In experiments on CsPbCO3F (P-6m2), a = 5.389, c = 5.107 Å.
Task: estimate the HSE06 result for CsPbCO₃F in P-6m2.
Answer: a 5.442 Å, unit cell dimension c 5.003 Å, crystal density 5.423 g cm⁻³, mean nearest-neighbour distance 1.893 Å, distance from carbon to the closest atom in its first coordination shell 1.282 Å and longest C bond length in the first coordination shell 1.282 Å

Q: What does r2SCAN give for Sn₂SiGe₂ in R3m (at a pressure of 4 GPa)?
A: The a is 4.143 Å, the unit cell dimension c is 51.26 Å, the crystal density is 5.371 g cm⁻³, the mean nearest-neighbour distance is 2.495 Å, the distance from tin to the closest atom in its first coordination shell is 2.534 Å and the longest Sn bond length in the first coordination shell is 2.751 Å.